{"compound": "AgNiF3", "space_group": "Pm-3m", "method": "GGA-PBE", "maximum local moment m_max [μB]": 1.55, "magnetic polarization J [T]": 0.00, "energy gain of the FM state over the most stable alternative spin configuration [meV per magnetic atom]": -198}
{"compound": "RuReWTa", "space_group": "F-43m, no. 216", "method": "r2SCAN meta-GGA", "computed bandgap energy [eV]": 0.00}
{"compound": "Ir4Rh3V", "space_group": "P4/mmm, no. 123", "method": "r2SCAN meta-GGA", "E_f [eV per atom]": -0.25}
{"compound": "AlLiRb4O4", "space_group": "I222, no. 23", "method": "r2SCAN meta-GGA", "average volume per atom [A^3/atom]": 18.1}
{"compound": "AgTiO2F", "space_group": "I4/mcm", "method": "HSE06 hybrid DFT", "computed bandgap energy [eV]": 2.77}
{"compound": "TiO2", "space_group": "Pbcn, no. 60", "method": "an optimally tuned hybrid", "computed bandgap energy [eV]": 3.92, "expt.": "TiO2 (anatase, I41/amd): band gap = 3.3 eV (powder, UV-vis diffuse reflectance)"}
{"compound": "W3O4Cl8", "space_group": "P1, no. 1", "method": "r2SCAN+rVV10", "density [g/cc]": 4.50, "formation energy ΔEcp relative to the most competing phases [meV atom⁻¹]": 16, "atomisation energy per atom [eV per atom]": 4.71}
{"compound": "Ti3Li4O8", "space_group": "C2, no. 5", "method": "r2SCAN+U", "average volume per atom [A^3/atom]": 9.4}
{"compound": "K2CuMnCl6", "space_group": "Pbam", "method": "r2SCAN+rVV10", "maximum local moment m_max [μB]": 4.22, "magnetic polarization J [T]": 0.20, "energy gain of the FM state over the most stable alternative spin configuration [meV per magnetic atom]": 11}
{"compound": "YNiO3", "space_group": "C2/m", "method": "r2SCAN+U", "computed bandgap energy [eV]": 0.00}
{"compound": "VNbZrB6", "space_group": "P6mm, no. 183", "method": "GGA-PBE", "bulk modulus [GPa]": 267}
{"compound": "MoWTe4", "space_group": "P-6m2, no. 187", "method": "r2SCAN+rVV10", "density [g/cc]": 8.48, "formation energy ΔEcp relative to the most competing phases [meV atom⁻¹]": 16, "atomisation energy per atom [eV per atom]": 4.23}